DFT (r2SCAN) run on ordered Zr₀.₂₅Ti₀.₇₅N (P4/mmm) finished: density of states N(E) averaged over approximately E_F ± 0.2 eV = 0.414 states/eV per atom
DFT-PBEsol run on half-Heusler NbCoSb (F-43m) finished: density of states N(E) averaged over approximately E_F ± 0.2 eV = 1.533 states/eV per atom, average band velocity magnitude at E_F = 2.082 10⁵ m/s, modulus of rigidity (Hill average) = 66.33 GPa, E_VRH = 176.6 GPa, c11 = 293.2 GPa, c12 = 115.2 GPa
PBEsol+SOC run on hexagonal close-packed La, -2.25% (10-10) biaxial strain, out-of-plane dimension fixed finished: density of states N(E) averaged over approximately E_F ± 0.2 eV = 1.797 states/eV per atom
DFT (r2SCAN) run on W2CSi (Pmm2) finished: density of states N(E) averaged over approximately E_F ± 0.2 eV = 0.466 states/eV per atom, average band velocity magnitude at E_F = 3.450 10⁵ m/s, Drude ħω_p (rms average over x, y and z) = 3.738 eV, direction-averaged ρλ = 14.86 10⁻¹⁶ Ω m²
DFT (r2SCAN) run on B2 ScAg (Pm-3m) finished: density of states N(E) averaged over approximately E_F ± 0.2 eV = 0.712 states/eV per atom, average band velocity magnitude at E_F = 5.254 10⁵ m/s, Drude ħω_p (rms average over x, y and z) = 5.369 eV, direction-averaged ρλ = 9.927 10⁻¹⁶ Ω m²
WC run on purple plague (AuAl₂) finished: density of states N(E) averaged over approximately E_F ± 0.2 eV = 0.301 states/eV per atom, average band velocity magnitude at E_F = 11.06 10⁵ m/s
DFT (LDA) run on tetragonal TiH₂, [001], [110] shear strain component = +2.25% finished: density of states N(E) averaged over approximately E_F ± 0.2 eV = 0.391 states/eV per atom, average band velocity magnitude at E_F = 2.396 10⁵ m/s, Drude ħω_p (rms average over x, y and z) = 3.142 eV, direction-averaged ρλ = 14.89 10⁻¹⁶ Ω m², strain-induced change in total energy = 0.114 meV/atom, shear stress = 0.455 GPa
revPBE run on RbN2 (I4/mmm), on the lattice of RbO2 finished: density of states N(E) averaged over approximately E_F ± 0.2 eV = 0.596 states/eV per atom, average band velocity magnitude at E_F = 3.621 10⁵ m/s
DFT-PBE run on MoTiN₂ (P-6m2) finished: density of states N(E) averaged over approximately E_F ± 0.2 eV = 0.579 states/eV per atom, average band velocity magnitude at E_F = 2.671 10⁵ m/s
DFT (r2SCAN) run on Sc₂BC₂ (I4/mmm) finished: density of states N(E) averaged over approximately E_F ± 0.2 eV = 0.349 states/eV per atom
DFT (LDA) run on TiCu₂Al (P4mm) finished: density of states N(E) averaged over approximately E_F ± 0.2 eV = 0.629 states/eV per atom, average band velocity magnitude at E_F = 3.678 10⁵ m/s
DFT-PBEsol run on hR3-CaSi₂, at a pressure of 2 GPa finished: density of states N(E) averaged over approximately E_F ± 0.2 eV = 0.253 states/eV per atom, average band velocity magnitude at E_F = 4.085 10⁵ m/s, Drude ħω_p (rms average over x, y and z) = 2.471 eV, ħω_p,c = 2.957 eV, direction-averaged ρλ = 36.90 10⁻¹⁶ Ω m², ρ_0λ within the basal plane = 38.44 10⁻¹⁶ Ω m²
DFT-PBE run on IrAl₃ (P6₃/mmc) finished: density of states N(E) averaged over approximately E_F ± 0.2 eV = 0.240 states/eV per atom
DFT-PBEsol run on face-centered cubic Rh finished: density of states N(E) averaged over approximately E_F ± 0.2 eV = 1.273 states/eV per atom, average band velocity magnitude at E_F = 6.180 10⁵ m/s, modulus of rigidity (Hill average) = 175.1 GPa, E_VRH = 439.1 GPa, c11 = 472.9 GPa, c12 = 209.6 GPa; vs measured: shear modulus 153 GPa, Young's modulus 379 GPa (fcc), C11 413 GPa (single crystal), C12 193.5 GPa (single crystal, 300 K)
PBE+rVV10L run on A15 Nb₃Au finished: density of states N(E) averaged over approximately E_F ± 0.2 eV = 1.438 states/eV per atom
DFT (r2SCAN) run on NaSnSi (P4/nmm) finished: density of states N(E) averaged over approximately E_F ± 0.2 eV = 0.259 states/eV per atom, Drude ħω_p (rms average over x, y and z) = 5.289 eV, in-plane Drude plasma frequency = 6.449 eV, ħω_p,c = 0.858 eV, direction-averaged ρλ = 21.00 10⁻¹⁶ Ω m², ρ_0λ within the basal plane = 14.48 10⁻¹⁶ Ω m²